DFT results

Calculations on orthorhombic ordered Si0.5Ge0.5 (Imm2) with DFT (r2SCAN) yield a volume of 21.4 Å³/atom.
Calculations on trigonal ordered HfS0.5Se1.5 (P-3m1) (P-3m1 chemical order, 25% hetero-pairs) with PBE+D3(BJ) yield a volume of 23.5 Å³/atom.
Calculations on orthorhombic CoNi2Si6 (Immm) (-1% uniaxial strain parallel to [100]) with DFT-PBEsol yield a volume of 12.7 Å³/atom.
With SevenNet-l3i5+D3(BJ) (machine-learned potential), we obtain for MgZn3O4 (Pmm2) (at 5 GPa) a volume of 11.7 Å³/atom.
With PET-OMAD-S (machine-learned potential), we obtain for orthorhombic PtNiSi2 (Pmc21) (-1.5% uniaxial strain parallel to [001]) a volume of 13.3 Å³/atom.
With CHGNet 0.3.0 (machine-learned potential), we obtain for Pb2ZrTiO6 (P4mm) (-0.5% uniaxial strain along [110]) a volume of 14.3 Å³/atom.
With GFN1-xTB (tight binding), we obtain for InAlP2 (P-4m2) (-1% uniaxial strain along [001]) a volume of 23.7 Å³/atom.
With DFT-PBEsol, we obtain for orthorhombic CuInSe2 (copper indium selenide) (Fdd2) a volume of 24.9 Å³/atom. Experimentally, CuInSe2 (I-42d) has a volume of 24.24 Å³/atom (diffraction).
With DFT-PBEsol, we obtain for CuPt-ordered GaAs0.5Sb0.5 (R3m) (+3% uniaxial strain parallel to [0001]) a volume of 26.3 Å³/atom.
With PET-OMat-S (machine-learned potential), we obtain for hexagonal Mg4As2Te (P-6m2) a volume of 30.4 Å³/atom.
With DFT (r2SCAN), we obtain for alpha-dilithium oxide a volume of 8.2 Å³/atom. Experiment gives Li2O (Fm-3m) a volume of 8.23 Å³/atom (diffraction).
Calculations on monoclinic Nb3AsP2 (C2) (under biaxial strain of -0.8% in the (001) plane) with DFT-PBEsol yield a volume of 15.9 Å³/atom.
With DFT-PBE, we obtain for tetragonal GdSeS (P4/nmm) a volume of 22.0 Å³/atom.
Calculations on orthorhombic TiTaMoAl9 (Fmm2) with DFT-PBEsol yield a volume of 15.3 Å³/atom.
With PET-OMAD-S (machine-learned potential), we obtain for AsGa2AlN4 (P-4m2) a volume of 12.1 Å³/atom.
With rev-vdW-DF2, we obtain for HfTiSe2Te2 (P3m1) (-1% biaxial strain in the (0001) plane) a volume of 26.2 Å³/atom.